formula	space group	system	expt.	method	remark	magnetization M [μB/atom]
TaPd2Ni	P4/mmm	-	-	PBEsol	-	0.07
Ba2OsInO6	Fm-3m	-	-	PBEsol	not the ground state	0.30
Ti3MnFe2	P4/mmm	at 4 GPa	-	r2SCAN	-	0.10
VIrO$_4$	Cmmm	-	-	PBEsol	-	0.10
Pt$_3$Ni$_2$Au	P4/mmm	at 7.5 GPa	-	HISS	-	0.57
Ba$_2$SrRuO$_6$	I4/m	ε$_{biax}$ = -1.5% in the (001) plane, all other strains zero	-	r2SCAN	not the ground state	0.20
Y$_2$FeNi	P4/mmm	-	-	HSE06	-	0.53
GdGa$_3$O$_6$	R3	uniaxially strained by -1.2% along [0001]	-	HSE06	-	0.70
Sc2CoIn	P4/mmm	-	-	HISS	-	0.30
NiRhF$_6$	R$\bar{3}$	cell parameters taken from ZnRhF$_6$	-	OFR2	-	0.37
Mn$_2$AlPd$_9$	P$\bar{3}$m1	-	-	LDA	-	0.68
wolframite NiWO$_4$	-	ε$_{biax}$ = +1.5% in the (010) plane, all other strains zero	-	r2SCAN	not the ground state	0.33
Ca$_5$VO$_6$	C2/m	uniaxially strained by +1% along [010]	-	r2SCANh	not the ground state	0.25
MgFe2O3	C2/m	at 4.5 GPa	-	N12	not the ground state	0.00
Pt3Co	Pm-3m	-	saturation moment per atom = 0.61 μB	HSE06	-	0.82
Nb3CrC4	Pm-3m	-2% biaxial strain in the (001) plane	-	MS1	-	0.28